Q: What does PBEsol give for Cs₂GeI₆ (Fm3̄m) (-2.4% uniaxial strain along [110])?
A: The volume is 40.2 Å³/atom.

Task: estimate the PBE result for NiCo₂RuSi₈ (R3m) (-3% uniaxial strain along [1-100]).
Answer: volume 13.4 Å³/atom

Q: What does SevenNet-l3i5 (machine-learned potential) give for NbTa₂TiC₄ (Cm) (+1.5% biaxial strain in the (010) plane)?
A: The volume is 11.3 Å³/atom.

Q: What does SevenNet-0 (machine-learned potential) give for baddeleyite-type TiO₂ (P2₁/c)?
A: The volume is 9.9 Å³/atom.
Experiment gives it a volume of 8.68 Å³/atom (diffraction).